DFT results

β-cristobalite-type germania (I-42d), +3% biaxial strain in the (001) plane / HSE06 / calculated lowest direct bandgap: 5.925 eV; vs expt.: unstrained GeO2 (rutile, P42/mnm): band gap = 4.6 eV
B3As2Sb (Imm2), -2.4% biaxial strain in the (010) plane / HSE06 / calculated lowest direct bandgap: 1.631 eV
Ag2GeTe2Se (Cmc2_1) / r2SCAN+rVV10 / calculated lowest direct bandgap: 0.338 eV
AlInGa2As3Sb (Amm2), +3% biaxial strain in the (001) plane / HSE06 / calculated lowest direct bandgap: 0.343 eV / energy relative to the unstrained structure: 14.32 meV per atom / average in-plane normal stress (+ tensile, − compressive): 2.888 GPa
potassium gallium hydride K2GaH5 (P4/mmm) / LDA (remark: doubtful: the gap is so narrow that the bands may be crossed or inverted) / calculated lowest direct bandgap: 0.868 eV
FrCsAt2 (P4/mmm) / optB86b-vdW / calculated lowest direct bandgap: 2.780 eV
beta-indium monoselenide / RS-DDH / calculated lowest direct bandgap: 1.272 eV; vs expt.: band gap = 1.27 eV (300 K, optical absorption)
GeSi2 (P-3m1), +3% biaxial strain in the (0001) plane, other dimensions held / SCAN+rVV10 / calculated lowest direct bandgap: 0.980 eV
BiRhBr6 (C2) / HSE06+D3(BJ) / calculated lowest direct bandgap: 2.477 eV / hole eff. mass (directional harmonic avg.): 1.632 m₀
RbClF2 (C2/m), on the lattice of CsClF2 / PBEsol / calculated lowest direct bandgap: 3.600 eV
Ag2PbSe2O8 (R-3m) / DSH / calculated lowest direct bandgap: 5.672 eV
Zn2Cd4SeTe5 (P3m1), +3% biaxial strain in the (0001) plane, other dimensions held / r2SCAN50 / calculated lowest direct bandgap: 3.502 eV
Cs2InBiIBr5 (P1) / r2SCAN (remark: doubtful) / calculated lowest direct bandgap: 1.101 eV
pseudobrookite Sc2TiO5 / r2SCAN / calculated lowest direct bandgap: 3.729 eV
indium(III) sulfide (Imm2), +1% uniaxial strain along [100] / mTASK / calculated lowest direct bandgap: 2.550 eV; vs expt.: unstrained In2S3 (β, I41/amd): smallest direct gap = 2.03 eV (300 K, optical)
zinc-blende ZnSe, +2% biaxial strain in the (110) plane / r2SCAN / calculated lowest direct bandgap: 1.623 eV; vs expt.: unstrained ZnSe (F-43m): band gap = 2.82 eV